Computed values

Task: estimate the r²SCAN+rVV10 result for PtPoO4 [P21/m, no. 11].
Answer: atomic volume 14.5 Å³/atom

Q: What does r²SCAN+U give for Bi2FeAlO6 (bismuth iron aluminum oxide) [Pc, no. 7]?
A: The density ρ is 8.34 g cm⁻³ and the formation energy ΔEcp relative to the most competing phases is 42 meV per atom.

Task: estimate the r2SCAN result for Cs4Ag2F13 (cesium silver fluoride) [Cmmm, no. 65].
Answer: heat of formation -1.91 eV per atom

Task: estimate the an optimally tuned hybrid (PBE-based, with a spin-orbit correction) result for Pb2O3 (lead oxide) [R-3, no. 148].
Answer: computed smallest vertical gap minus fundamental gap at the optimally tuned hybrid level 0.40 eV

Task: estimate the r2SCAN result for KFe2As2 [I4/mmm].
Answer: maximum magnetic moment on an individual atom 2.86 Bohr magnetons and abs((N_↑ − N_↓)/(N_↑ + N_↓)) at EF 0.0 %

Task: estimate the r2SCAN result for Ti3Fe2CoAs3 [Amm2].
Answer: maximum magnetic moment on an individual atom 2.23 Bohr magnetons, Js 0.00 T, abs((N_↑ − N_↓)/(N_↑ + N_↓)) at EF 0.0 % and E(lowest non-FM order) − E(FM) -42 meV per magnetic atom

Task: estimate the HSE06 result for K5Ag2Se2Cl3 [P-3m1].
Answer: computed bandgap 1.42 eV

Q: What does r²SCAN+U give for Rb3Fe2O6 (rubidium iron oxide) [Pm, no. 6]?
A: The heat of formation is -1.45 eV per atom.

Q: What does r²SCAN+rVV10 give for VO(OH) [Cmc21]?
A: The maximum magnetic moment on an individual atom is 1.46 Bohr magnetons, the Js is 0.00 T and the E(lowest non-FM order) − E(FM) is -16 meV per magnetic atom.

Q: What does r2SCAN give for BaFe2As2 (barium iron arsenide) [I4/mmm, no. 139]?
A: The heat of formation is -0.68 eV per atom.

Task: estimate the r²SCAN+U result for InVF3 (indium vanadium fluoride) [P63mc, no. 186].
Answer: heat of formation -2.44 eV per atom

Q: What does r²SCAN+rVV10 give for Mg5TeO6(TeO3)2 [P1]?
A: The magnetic moment is 0.00 μB per atom.

Q: What does rev-vdW-DF2 give for WTc2Si (tungsten technetium silicide) [Fm-3m, no. 225]?
A: The heat of formation is -0.25 eV per atom.

Task: estimate the r2SCAN result for NaLiO (sodium lithium oxide) [C2/m, no. 12].
Answer: density ρ 2.26 g cm⁻³, formation energy ΔEcp relative to the most competing phases 85 meV per atom and cohesive energy per atom 3.42 eV per atom

Q: What does r2SCAN give for Zn2WPN5 [Cc, no. 9]?
A: The magnetic moment is 0.00 μB per atom.

Q: What does PBE give for α-Na2MgPb?
A: The atomic volume is 29.5 Å³/atom.
Experiment gives Na2MgPb (P63/mmc) a volume of 28.75 Å³/atom (293 K, diffraction).

Task: estimate the r2SCAN result for CaCuSi (calcium copper silicide) [P63/mmc, no. 194].
Answer: atomic volume 20.1 Å³/atom

Q: What does PBE give for Cs3GaF6 [Fm-3m]?
A: The atomic volume is 21.9 Å³/atom.
When it is measured, the volume is 21.08 Å³/atom (diffraction).

Q: What does r²SCAN+rVV10 give for PtI3Br [Cc, no. 9]?
A: The heat of formation is -0.19 eV per atom.

Q: What does r2SCAN give for CaNp2B6 (calcium neptunium boride) [P6/mmm, no. 191]?
A: The heat of formation is -0.35 eV per atom.

Q: What does HSE06 give for Li2WO4 (lithium tungsten oxide) [P2/c, no. 13]?
A: The atomic volume is 10.6 Å³/atom.
In the lab, Li2WO4 (C2/c) shows a volume of 10.36 Å³/atom (diffraction).

Q: What does PBE+U give for CoFeF6 (cobalt iron fluoride) [P21/c, no. 14]?
A: The magnetic moment is 0.00 μB per atom.

Task: estimate the r²SCAN+rVV10 result for LaAgSb2 (lanthanum silver antimonide) [P4/nmm, no. 129].
Answer: density ρ 7.70 g cm⁻³, formation energy ΔEcp relative to the most competing phases -63 meV per atom, cohesive energy per atom 4.11 eV per atom and D(EF) 0.17 per eV per atom

Q: What does r²SCAN+rVV10 give for Au2Sc3F15 (gold scandium fluoride) [P-1, no. 2]?
A: The density ρ is 4.39 g cm⁻³, the formation energy ΔEcp relative to the most competing phases is 30 meV per atom and the cohesive energy per atom is 4.68 eV per atom.

Q: What does r²SCAN+rVV10 give for RbBi2BrF6 [Cmmm, no. 65]?
A: The computed bandgap is 4.20 eV.

Q: What does r2SCAN give for α-BiB3O6 [C2, no. 5]?
A: The r2SCAN electronic dielectric constant is 3.31.
Experimentally, it has an electronic permittivity of 3.3 (monoclinic, single crystal, along c, 300 K, polarized IR reflectivity).

Q: What does HSE06 give for AgBrF4 [I4/mcm, no. 140]?
A: The computed minimum vertical gap between the valence and conduction bands is 3.32 eV.

Task: estimate the PBE result for Yb3Pd4Ge4 (ytterbium palladium germanide) [Immm, no. 71].
Answer: density ρ 9.82 g cm⁻³, formation energy ΔEcp relative to the most competing phases 6 meV per atom, cohesive energy per atom 3.95 eV per atom and D(EF) 0.81 per eV per atom

Task: estimate the r²SCAN+rVV10 result for MgI2 (magnesium iodide) [I-42d, no. 122].
Answer: heat of formation -1.15 eV per atom
Experiment gives MgI2 (P-3m1) a formation enthalpy of -364.1 kJ/mol (quoted from a thermochemical compilation).

Task: estimate the HSE06 result for Rb2Be2O3 [I213].
Answer: heat of formation -2.06 eV per atom

Task: estimate the HSE06 result for LiYbO2 (lithium ytterbium oxide) [I41/amd, no. 141].
Answer: computed minimum vertical gap between the valence and conduction bands 5.11 eV

Q: What does r²SCAN+rVV10 give for Cu3AsS4 [I-42m]?
A: The atomic volume is 17.9 Å³/atom.
Experimentally, Cu3AsS4 (Pmn21) has a volume of 18.46 Å³/atom (diffraction).